When In2Al2As3Bi (No. 160) is calculated with DFT (r2SCAN), the V/N is 28 Å³ per atom.
When ScPd2Si2 (No. 139) is calculated with HISS, the V/N is 16 Å³ per atom.
We ran DFT (r2SCAN) on ordered Mg0.5Zn0.5O (No. 123) (ε_[110] = +3%, uniaxial) and found that its strain energy is 4.705 meV/atom and its uniaxial stress (tension positive) is 5.162 GPa.
When Nb2SbAu9 (No. 164) is calculated with DFT-PBEsol, the C44 is 8.13 GPa, the isotropic Poisson ratio (VRH) is 0.475, the aggregate compressional wave velocity V_P is 3.221 km/s, the S-wave velocity of the polycrystalline material is 0.700 km/s and the elastic-constant Debye temperature T_D is 91.05 K.
When LaRuAsO (No. 129) is calculated with OFR2, the V/N is 18 Å³ per atom.
When In4GaN4Sb (No. 160) is calculated with SevenNet-l3i5 (machine-learned potential), the V/N is 18 Å³ per atom.
When Rb4HCl3 (Cmmm) is calculated with MACE-MPA-0 (machine-learned potential), the V/N is 35 Å³ per atom.
We ran DFT-PBEsol on VIrSb (No. 216) (at 2.5 GPa) and found that its magnetic moment is 0.3 μ_B/atom.
We ran DD-RSH-CAM on In2GaF5 (No. 107) and found that its calculated band gap is 4.5 eV.
When HfMoSe4 (C2/m) is calculated with rVV10 (remark: without LO-TO splitting), the highest Γ-point phonon frequency is 247 cm-1.
We ran r2SCAN+SOC on Ta8AlGaGe2 (No. 89) (biaxial ε_∥ = -2.4%, (001) plane) and found that its V/N is 16 Å³ per atom.
When thortveitite-type indium pyrosilicate is calculated with DFT-PBEsol, the enthalpy of formation is -2.3 eV/atom.
When BaPdO3 (No. 182) is calculated with SG4 (remark: without LO-TO splitting), the highest Γ-point phonon frequency is 604 cm-1.
When chalcopyrite cadmium germanium diphosphide is calculated with hybrid DFT (HSE06), the calculated band gap is 1.7 eV. In experiments on it, the band gap is 1.8 eV.
We ran r2SCANh on Ag2CuTaTe4 (No. 111) (at 1.5 GPa) and found that its calculated min. direct gap is 2.288 eV.
When V3W (P4/mmm) is calculated with DFT-PBEsol, the V/N is 14 Å³ per atom.